Computed values

trigonal SnSeTe (P-3m1), biaxially strained by +3% in the (0001) plane; DFT (LDA) (remark: doubtful); N(E) within ~0.2 eV of E_F 0.584 states/eV per atom; total energy per atom referenced to zero strain 5.620 meV atom⁻¹
Sc2PtPd (P4/mmm); DFT-HSE06; ΔE_f -1.23 eV/atom
Cs2TlCl3 (Immm), -1.5% biaxial strain in the (001) plane; DFT-r2SCAN; total energy per atom referenced to zero strain 1.447 meV atom⁻¹; average in-plane normal stress (+ tensile, − compressive) -0.400 GPa
MgPt5 (Cmmm), +1.5% uniaxial strain along [100]; DFT-r2SCAN; N(E) within ~0.2 eV of E_F 0.732 states/eV per atom
monoclinic Sr2Cu3Al (Cm); DFT-HSE06 (remark: doubtful: this method may have relaxed the cell to another structure than the given one); mean atomic volume 23.5 Å³/atom
Hf2TiTe6 (P-3m1); vdW-DF-cx; mean atomic volume 27.8 Å³/atom
tetragonal PdAuMg (I4mm); DFT-PBEsol; ΔE_f -0.50 eV/atom
hexagonal LaAg3Zn2 (P6/mmm); DFT-r2SCAN; ΔE_f -0.23 eV/atom
AgBiSeF2 (Cmcm); DFT-HSE06; theoretical density 6.477 g/cc; average distance from each atom to its closest neighbor 2.381 Å; unit cell dimension a 3.948 Å; unit-cell parameter b 15.62 Å; cell length c 7.213 Å; mean bond length at the Se site for 2-fold coordination 2.462 Å
NiAs-type niobium monosulfide (P63/mmc), biaxially strained by +1.5% in the (10-10) plane; DFT-HSE06; mean atomic volume 15.5 Å³/atom; vs observed: unstrained NbS (P63/mmc): volume 15.42 Å³/atom (diffraction)
tetragonal ZrSc7Sb4 (I-42m); DFT-r2SCAN; N(E) within ~0.4 eV of E_F 0.781 states/eV per atom
rhombohedral SrSb2SnO6 (R3), under an applied pressure of 4 GPa; DFT-r2SCAN; static dielectric constant ε_0 13.7